Calculated properties

Calculations on WZ indium phosphide (temperature: 300, grain: 2) with r2SCAN+rVV10 yield a lattice thermal conductivity κ_L in the c direction at 300 K from the phonon BTE with the r2SCAN functional of 59.84 W/m·K. Measurements on InP (cubic, F-43m) find a thermal conductivity of 70 W/(m K).
Calculations on La3ScO6 (Ia-3) with DFT-HSE06 yield a computed smallest direct band-gap energy E_g,dir of 4.21 eV, a computed band gap in the presence of spin-orbit coupling of 3.96 eV, a ρ of 5.60 g cm⁻³ and a decomposition energy (negative if stable) of 108 meV per atom.
With DFT-PBEsol, we obtain for Co3Pd4 (C2/m) a max. atomic moment of 2.00 μB, a saturation magnetization of 0.90 T, an absolute spin polarisation at the Fermi level of 74 % and a lowest energy among non-FM spin configurations, referenced to FM of 124 meV per magnetic atom.
Calculations on MgHfB4 (Immm) with DFT-r2SCAN yield a ΔH_f of -0.58 eV/atom.
Calculations on LaAg2In (Fm-3m) with r2SCAN, with independent particles yield an imaginary part of the film's refractive index at 248 nm of 2.15 and a film refractive index at 248 nm of 1.70.
Calculations on TaNbO4 (I4_1/a) with DFT-r2SCAN yield a V/N of 11.8 Å3/atom.
Calculations on Ag3Au5 (Cmmm) with DFT-r2SCAN yield a ΔH_f of -0.07 eV/atom.
With Meep, on r2SCAN+rVV10, we obtain for LiSb4Se7 (P-3m1) (gap: HSE06) a mask ΔBF between two pitches of 15.5 nm and a contrast of the reticle's dense line/space pattern of 93.2 %.
Calculations on Zr6O2N (Pnnm) with DFT-r2SCAN yield a room-temperature resistivity of 68.1 μΩ·cm.
Calculations on TaNi4P2 (P42/mnm) with r2SCAN+rVV10, from the optical spectrum yield a Drude plasma energy ħω_p of 2.82 eV.
Calculations on V3GeC (Cmcm) with DFT-r2SCAN yield a r2SCAN resistivity of a square wire of width 8 nm at 300 K, including any spin-orbit correction of 36.8 μΩ·cm, a Drude relaxation time at 300 K (r2SCAN, with any spin-orbit correction) of 9.9 fs, a ρ_ph(77 K) from Ziman's formula (r2SCAN, with any SOC correction) of 5.20 μΩ·cm, a ħω_p (r2SCAN, incl. any SOC correction) of 3.10 eV, a temperature coefficient of the phonon-limited resistivity at 300 K of 0.408 % per K and a ratio of worst-direction to best-direction resistivity in r2SCAN, after any SOC correction of 2.77.
With DFT-r2SCAN, we obtain for the (310) surface of MnCo (Pm-3m) a work function of 3.97 eV.
With r2SCAN+rVV10, we obtain for RuAsTe (P21/c) a magnetic moment per atom of 0.00 μB per atom.
With Meep, on r2SCAN, we obtain for Ti4ZnN2 (P6_3/mmc) a WGP extinction ratio at 193 nm of 20.0 dB and a wire grid polarizer transmission (193 nm) of 30 %.
With DFT-r2SCAN, we obtain for LuMn6Ge6 (P6/mmm) a ρ of 8.37 g cm⁻³, a decomposition energy (negative if stable) of 3 meV per atom, an E_coh per atom of 3.90 eV/atom and a density of states at the Fermi energy of 0.24 per eV per atom.
With DFT-HSE06, we obtain for Ba5OS4 (I4) a computed smallest direct band-gap energy E_g,dir of 3.30 eV.
With DFT-r2SCAN, we obtain for Nb3Rh (Pm-3n) a V/N of 17.1 Å3/atom. As measured, it has a volume of 16.73 Å³/atom (diffraction).
With rev-vdW-DF2, we obtain for NOF (nitrosyl fluoride) (P2_12_12_1) a ΔH_f of -0.54 eV/atom.
With DFT-r2SCAN, we obtain for Pt5Cu2Ge (Cmmm) a ρ of 17.07 g cm⁻³, a decomposition energy (negative if stable) of 13 meV per atom, an E_coh per atom of 5.26 eV/atom and a density of states at the Fermi energy of 0.57 per eV per atom.
Calculations on the Cs2SnTe5 (102) surface (I4/mcm) with r2SCAN+rVV10 yield a γ_surf of 0.37 J/m2.
With r2SCAN's bands with HSE06+D3's correction to the gap (with spin-orbit coupling), we obtain for HfSnS3 (Pnma) (temperature: 300, carriers: holes, doping: 19) a computed band gap in the presence of spin-orbit coupling of 1.40 eV.
With DFT-r2SCAN, we obtain for Ba2Ir3O8 (C2/m) a ρ of 8.27 g cm⁻³, a decomposition energy (negative if stable) of 42 meV per atom and an E_coh per atom of 5.29 eV/atom.
Calculations on Li6ZnGe2 (P3m1) with Meep, on r2SCAN yield a WGP extinction ratio at 248 nm of 23.0 dB and a wire grid polarizer transmission (248 nm) of 52 %.
Calculations on RbGdZnO3 (Cmcm) with DFT-r2SCAN yield a ρ of 5.64 g cm⁻³, a decomposition energy (negative if stable) of 65 meV per atom and an E_coh per atom of 4.85 eV/atom.
With r2SCAN+U, we obtain for wolframite-type NiMoO4 (P2/c) a magnetic moment per atom of 0.00 μB per atom.
With DFT-HSE06, we obtain for Sr14Sn3As12 (R3) a computed E_gap of 1.48 eV.
With DD-r2SCANH with spin-orbit coupling, we obtain for Hf3TiO8 (P-1) a computed E_gap of 5.14 eV.
Calculations on Cu2SiSe2S (Cmc2_1) with r2SCAN's bands fitted to HSE06's (with spin-orbit coupling) yield an energy gap E_g of the band structure used, at the HSE06+SOC level of 1.87 eV.
With r2SCAN+DMFT at 600 K with a fixed double counting, paramagnetic, with an assumed rate for phonons, we obtain for NiAs-type manganese antimonide (P6_3/mmc) a paramagnetic ρ_DMFT(600 K) of 191 μΩ·cm and a thermopower S (DMFT, PM phase, 600 K) of -6 uV/K.
Calculations on HgBeS2 (I-42d) with DFT-r2SCAN yield a magnetic moment per atom of 0.00 μB per atom.
Calculations on Mn3Al4 (Immm) with DFT-r2SCAN yield a ρ of 4.49 g cm⁻³, a decomposition energy (negative if stable) of 121 meV per atom, an E_coh per atom of 3.62 eV/atom and a density of states at the Fermi energy of 0.53 per eV per atom.
Calculations on the (111) surface of Ba3HfTa4O15 (Pc) with DFT-r2SCAN yield a γ_surf of 1.21 J/m2.